DFT results

Formula & Space group & Case & Functional & Volume per atom [A^3/atom] & experiment \\
\hline
CrCsP$_2$Se$_7$ & C2, No. 5 & -0.5% [100] uniaxial strain & GGA-PBE & 31.8 & - \\
L12 Ni$_3$Ge & - & - & vdW-DF2 & 12.5 & - \\
B$_5$AsSb$_4$ & R3m, No. 160 & - & PET-OMAD-S (machine-learned potential) & 17.0 & - \\
Cu$_3$Ba$_2$LuO$_6$ & P4/mmm, No. 123 & - & PET-OMat-S (machine-learned potential) & 15.0 & volume = 14.55 Å³/atom (diffraction) \\